At the LDA level, ordered Sn0.625Ge0.375O in P4mm (+0.75% (001) biaxial strain) shows a theoretical band gap of 0.29 eV.
At the MACE-MPA-0 (machine-learned potential) level, RuIn3 in P42/mnm (-1.6% uniaxial strain along [100]) shows an average volume per atom of 22.6 A^3/atom.
According to PET-MAD-S 1.6 (machine-learned potential), Sn3Mg2Se2Te3 in Immm (+0.75% biaxial strain in the (001) plane) has an average volume per atom of 28.3 A^3/atom.
According to rev-vdW-DF2, ordered HfSe2.5S0.5 in Pm has an average volume per atom of 22.8 A^3/atom.
At the HSE06 level, Al12Hf in Fm-3m (remark: doubtful: it includes the strain energy of another functional's geometry) shows an E_f of 0.62 eV per atom.
According to r²SCAN, stannite SnHgCu2Se4 in I-42m has an average volume per atom of 24.7 A^3/atom. As measured, it has a volume of 24.25 Å³/atom (diffraction).
At the r²SCAN level, 2H-NiSrO3 shows an E_f of -1.94 eV per atom.
According to r²SCAN, HfZr2NbO8 in I4/mmm has an average volume per atom of 10.7 A^3/atom.
At the GGA-PBEsol level, cubic perovskite TaKO3 (remark: doubtful) shows an orientationally averaged effective hole mass (harmonic average) of 1.432 m_0.
According to r²SCAN, Co2NbTiSi4 in P-4m2 has a calculated density of 5.978 g/cc, an avg. NN distance r_NN of 2.518 Å, a lattice parameter a of 3.569 Å, a lattice parameter c of 8.092 Å and an average Ti-site bond length (12 nearest neighbors) of 2.567 Å.
According to MACE-MPA-0 (machine-learned potential), ZnTe has an average volume per atom of 29.9 A^3/atom. Experimentally, it has a volume of 28.22 Å³/atom (diffraction).
At the HSE06 level, CoFCl in P2_1/m (ferromagnetic alignment) shows a theoretical band gap of 3.56 eV.